Formula & Space group & System & experiment & Method & Remark & Result \\
\hline
Ta2O5 & Cm & - & Ta2O5 (Amm2): band gap 4.0 eV (powder, diffuse reflectance) & DFT-HSE06 & - & computed smallest direct gap 4.660 eV \\
4H-silicon carbide & - & uniaxial [1-100] strain of +2.4% & - & PBE+D3 & - & energy relative to the unstrained cell 8.749 meV/atom; uniaxial stress, positive in tension 11.16 GPa \\
orthorhombic KLaTi$_{2}$O$_{6}$ & No. 25 & - & - & DFT-PBEsol & doubtful & hole mass (harmonic mean over directions) 1.184 m_e \\
indium monoselenide (InSe) & - & 2D slab & - & DFT-PBE & - & formation energy -0.52 eV/atom \\
cubic BaSrZrTiO$_{6}$ & No. 216 & +1% (001) biaxial strain & - & DFT-r2SCAN & - & energy relative to the unstrained cell 2.746 meV/atom; mean in-plane stress, positive in tension 3.504 GPa \\
HfSSe & P3m1 & - & - & HSEsol & - & computed smallest direct gap 2.362 eV \\
Na8InHg3Pb4 & P-6m2 & -1.5% biaxial strain in the (0001) plane & - & PET-MAD-S 1.6 (machine-learned potential) & - & volume 28.5 Å³/atom \\
orthorhombic InGa$_{2}$PAs$_{2}$ & No. 44 & - & - & GFN1-xTB (tight binding) & - & volume 24.0 Å³/atom \\
SrInPb & Pnma & - & - & DFT-PBE & - & computed band gap 0.00 eV \\
trigonal CoPdCu & No. 156 & - & - & MACE-MPA-0 (machine-learned potential) & - & bulk modulus 161 GPa \\
rock-salt cuprous chloride & - & - & - & MACE-MPA-0 (machine-learned potential) & - & elastic constant C11 49.08 GPa; elastic constant C12 56.48 GPa; elastic constant C44 11.45 GPa \\
La2NiSiS6 & P4/mmm & at 15 GPa & - & DFT-PBEsol & - & computed band gap 0.00 eV \\
ErNi9Al2 & P4/mmm, tetragonal & - & - & DFT-PBE & - & formation energy -0.38 eV/atom \\
orthorhombic GaAlAsSb & No. 25 & - & - & PET-MAD-S 1.6 (machine-learned potential) & - & shear modulus (Hill average) 33.56 GPa; Young's modulus (Hill average) 84.49 GPa \\
rhombohedral AlB$_{5}$N$_{6}$ & No. 155 & - & - & PBE+D3 & - & computed smallest direct gap 3.786 eV \\
monoclinic Pt$_{4}$SiGe$_{3}$ & No. 6 & - & - & PET-OMAD-S (machine-learned potential) & - & volume 15.8 Å³/atom \\